Calculated properties

compound, space group, experiment, theory, remark, result
CsVI6, C2/m, -, DFT (r2SCAN), doubtful: it relaxed to a cell whose proportions differ from the given one's by over 8%, magnetic moment 0.28 μ_B/atom
rutile chromium dioxide, P42/mnm, volume 9.50 Å³/atom (diffraction), PET-OMat-S (machine-learned potential), not the ground state, cell volume per atom 10.0 Å³/atom